| Formula | Space group | Method | Volume per atom [Å³/atom] | observed |
|---|---|---|---|---|
| Ti3Pd4Au | Pmma | r2SCAN | 15.5 | - |
| orthorhombic Co6Zn6Zr | Immm, No. 71 | r2SCAN | 13.1 | - |
| monoclinic HKO8P2Zr | P2/c, No. 13 | r2SCAN | 14.5 | - |
| hexagonal Al3CoGe2Y3 | P-62m, No. 189 | r2SCAN | 19.1 | - |
| trigonal Au2CaGa2Sc | P-3m1, No. 164 | r2SCAN | 20.2 | - |
| tetragonal Co2CuTi3 | P4/mmm, No. 123 | r2SCAN | 13.7 | - |
| triclinic CuIrS2 | P1, No. 1 | r2SCAN | 16.7 | - |
| monoclinic C16H14CaN2O4 | C2/c, No. 15 | r2SCAN+rVV10 | 9.5 | - |
| orthorhombic BaCa2Pd | Cmcm, No. 63 | r2SCAN | 36.2 | - |
| triclinic C18H12CuN6S4 | P-1, No. 2 | r2SCAN+rVV10 | 12.3 | volume 12.68 Å³/atom (100 K, diffraction) |
| orthorhombic Co3Si7Y3 | Amm2, No. 38 | r2SCAN | 15.8 | - |
| orthorhombic InSe2Ta4Te6 | Imm2, No. 44 | r2SCAN+rVV10 | 26.7 | - |